Calculated properties

With r²SCAN+rVV10, we obtain for LiLuOS (P4/nmm) a volume per atom of 15 Å3/atom.
Calculations on VWSe$_{2}$Te$_{2}$ (P3m1) with rVV10 yield a volume per atom of 24 Å3/atom.
Calculations on γ-Si3N4 (Fd-3m) (+0.8% uniaxial strain along [001]) with MS0 yield a volume per atom of 8 Å3/atom. Measurements on unstrained Si3N4 (P63/m) find a volume of 10.39 Å³/atom (200 K, diffraction).
With GGA-PBEsol, we obtain for rhombohedral SnTe a volume per atom of 31 Å3/atom. Experiment gives SnTe (Fm-3m) a volume of 31.45 Å³/atom (diffraction).